Calculated properties

1. KCrAs2S7 (space group C2), +2.4% biaxial strain in the (001) plane, other dimensions held: PBE net magnetic moment μ 0.27 Bohr magnetons per atom
2. cubic Sr2Si: GW (G0W0 from PBEsol) theoretical electronic band gap 0.82 eV
3. VK5O4 (space group Pmmn): r2SCAN net magnetic moment μ 0.19 Bohr magnetons per atom
4. SnSi7 (space group R3m), keeping the GeSi7 lattice: PBEsol average DOS within approximately ±0.2 eV of the Fermi level 0.106 states/eV per atom
5. H2ZrTeO6 (space group R-3), at 8 GPa: HSE06@PBE theoretical minimum vertical band gap 5.398 eV
6. TaAlSr2O6 (space group P4/mmm), (001) biaxial strain, ε = +0.5%: r2SCAN (remark: doubtful) m_h* (harmonic average over directions) 1.388 m0
7. InP (space group P63/mmc): PBE average DOS within approximately ±0.2 eV of the Fermi level 0.370 states/eV per atom, mean magnitude of the group velocity on the Fermi surface 6.471 10⁵ m/s, VRH shear modulus G 23.63 GPa, Young's modulus (Voigt–Reuss–Hill average) 63.85 GPa, ΔE relative to the ZB phase 304.1 meV atom⁻¹; vs measured: InP (F-43m): shear modulus = 34 GPa, Young's modulus = 95 GPa (polycrystal)
8. VNbCSi (space group R3m): MACE-MPA-0 (machine-learned potential) frequency of the lowest Γ-point optical mode (negative values denote imaginary frequencies) 133.6 cm-1
9. Ge3C (space group C2/m), (010) biaxial strain, ε = -2%: PBE average DOS within approximately ±0.2 eV of the Fermi level 0.074 states/eV per atom, energy relative to the unstrained structure 9.041 meV atom⁻¹, ⟨σ_∥⟩ (tension positive) -4.201 GPa
10. InGa2AlP4 (space group Amm2), -1% biaxial strain in the (100) plane: HSE06@PBE theoretical electronic band gap 2.01 eV
11. SnLi2F6 (space group P-31m): PBEsol effective mass of electrons 0.79 m0
12. willemite-II Si3N4 (space group I-43d): revPBE+D3(BJ) average electronic part of the relative permittivity 4.649; vs measured: Si3N4 (phase not stated): electronic permittivity = 4
13. wurtzite GaAs, (0001) biaxial strain, ε = +1.2%: PBE frequency of the lowest Γ-point optical mode (negative values denote imaginary frequencies) 55.69 cm-1
14. Cd2MgSe3 (space group P3m1), P3m1 ordering, 17% unlike pairs: rSCAN (remark: doubtful: it includes the strain energy of another functional's geometry) E − E(P3m1 order, 33% unlike pairs) -0.179 meV atom⁻¹
15. Cr2CuO4 (space group Fd-3m): PBE mean atomic volume 10.5 A^3/atom; vs measured: Cr2CuO4 (I41/amd): volume = 10.13 Å³/atom (295 K, diffraction)
16. MgFeCo2 (space group Fm-3m): r2SCAN (remark: doubtful: it includes the strain energy of another functional's geometry) enthalpy of formation 0.06 eV atom⁻¹
17. AlY2InN4 (space group P3m1), P3m1 ordering, 40% unlike pairs: PBEsol unit-cell edge length a 3.596 Å, c-axis length 10.97 Å, density 5.076 g/cc, average nearest-neighbour interatomic distance 2.082 Å
18. NbGaO4 (space group Cmmm), (001) biaxial strain, ε = +0.5%: PBE (remark: without LO-TO splitting) maximum zone-center phonon frequency (no LO-TO splitting) 762 cm-1
19. TaNaSO2 (space group P4/mmm), (110) biaxial strain, ε = +2%: LDA mean atomic volume 15.3 A^3/atom
20. PbGe3SSe3 (space group R3m): SevenNet-0 (machine-learned potential) (remark: doubtful: it relaxed to a cell whose proportions differ from the given one's by over 8%) C11 55.29 GPa, C12 24.62 GPa, C13 19.83 GPa, C33 27.29 GPa, C44 1.79 GPa
21. Al2InP3 (space group P3m1), keeping the InAl2As3 lattice: SevenNet-l3i5 (machine-learned potential) C44 34.55 GPa
22. InKH2O2 (space group Pm): SevenNet-l3i5 (machine-learned potential) (remark: doubtful: it relaxed to a cell whose proportions differ from the given one's by over 8%) enthalpy of formation -1.05 eV atom⁻¹
23. Ba2NbSnO6 (space group P4/mmm): SevenNet-l3i5 (machine-learned potential) mean atomic volume 14.8 A^3/atom
24. LaReSbBi (space group I4/mmm): MACE-MPA-0 (machine-learned potential) enthalpy of formation -0.11 eV atom⁻¹